Calculated properties

Within MACE-MPA-0 (machine-learned potential), trigonal Pb4Zn2Se5Te [No. 164] is found to have a wavenumber of the lowest-lying optical phonon at the Brillouin zone centre (negative if imaginary) of -50.03 cm⁻¹.
Within LDA, trigonal MgHg3Se2Te2 [No. 156] (P = 8 GPa) is found to have a cell volume per atom of 27.0 Å³ per atom.
Within GGA-PBEsol, trigonal Mn2Co [No. 164] (remark: doubtful) is found to have a net magnetic moment μ of 1.59 Bohr magnetons per atom.
Within HSE, cubic Mg3NiO4 [No. 221] (+1.5% uniaxial strain parallel to [110]) is found to have a computed VBM–CBM gap of 5.04 eV.
tetragonal Cu3InSb2 [No. 139] was studied in rev-vdW-DF2, where its density of electronic states g(E) within roughly 0.2 eV on either side of the Fermi level equals 0.394 states/eV per atom.
Within MACE-MPA-0+D3(BJ) (machine-learned potential), w-boron nitride [No. 186] (under +3.38% shear between [1-100] and [11-20]) (remark: without LO-TO splitting) is found to have a top zone-centre optical mode of 1097 cm⁻¹. In the lab, unstrained BN (hexagonal, P63/mmc) shows a highest zone-centre phonon of 1370 cm⁻¹ (Lorentz oscillator parameters from literature infrared data).
Within GGA-PBEsol, LaPt2Zn3 [P6/mmm] (on the lattice of SrPt2Zn3) is found to have an ab-plane electron-phonon resistivity at room temperature of 29.19 uOhm cm, a phonon-induced electrical resistivity in the c direction at room temperature of 7.360 uOhm cm, an electron-phonon coupling strength λ of 0.418 and an electron mean free path at room temperature of 8.889 nm.
Within GGA-PBEsol, CoRh4Ti5 [P4/mmm] (remark: doubtful: the cell is unstable against strain in DFT) is found to have an elastic stiffness coefficient c11 of 190.8 GPa, an elastic stiffness coefficient c12 of 245.9 GPa, an elastic stiffness coefficient c13 of 176.0 GPa, an elastic stiffness coefficient c33 of 269.5 GPa and an elastic stiffness coefficient c44 of 56.01 GPa.